Simulation summary

Within vdW-DF3-opt1, monoclinic MgPb2HgTe4 (P2/m) is found to have a calculated band gap E_g of 0.00 eV.
Within rVV10, trigonal Zr2S2SeTe (P3m1) is found to have a calculated band gap E_g of 0.00 eV.
monoclinic LaTe2 (C2/m) (+0.75% axial strain in the [100] direction) was studied in GGA-PBEsol, where its calculated band gap E_g equals 0.45 eV.
tetragonal Sr3CaBr8 (I4/mmm) (-1.5% axial strain in the [001] direction) was studied in HSE06, where its calculated band gap E_g equals 5.13 eV.
Within TM, La2CuPtAu2Ge4 (C222) is found to have a calculated band gap E_g of 0.00 eV.
In experiments on unstrained Mg2PN3 (Cmc21), the band gap is 5.3 eV (powder, N K-edge X-ray emission and absorption spectroscopy). Mg2PN3 (Cmc21) (-2% biaxial strain in the (100) plane) was studied in GGA-PBEsol, where its calculated band gap E_g equals 3.77 eV.
Measurements on MgTiO3 (R-3) find a band gap of 3.7 eV (geikielite). Within r²SCAN, geikielite (MgTiO3) is found to have a calculated band gap E_g of 4.02 eV.
Within HSE06, orthorhombic La2Al3Ge (Pmm2) is found to have a calculated band gap E_g of 0.00 eV.
tetragonal RuIn3 (P42/mnm) (+2.4% axial strain in the [110] direction) was studied in rMS-RPBEl, where its calculated band gap E_g equals 0.25 eV.
Sr2AuSb (Amm2) was studied in HSE06 (remark: doubtful: the gap is so narrow that the bands may be crossed or inverted), where its calculated band gap E_g equals 0.14 eV.
monoclinic Ba2Sr2AsSbI2 (P2/m) was studied in LDA, where its calculated band gap E_g equals 0.93 eV.
Ta3W2 (R-3m) was studied in HSE06, where its calculated band gap E_g equals 0.00 eV.